DFT results

1. La3Mg2TaO9 (P21/c): HSE06 average volume per atom 12.7 Å^3/atom
2. Zr2CuGeSi3 (Cmcm): r2SCAN average volume per atom 16.3 Å^3/atom
3. BaCa2MgSi2O8 (P-3): HSE06 average volume per atom 12.4 Å^3/atom [experiment: volume = 12.38 Å³/atom (diffraction)]
4. Th4Rh12Ga (Im-3m): r2SCAN average volume per atom 17.4 Å^3/atom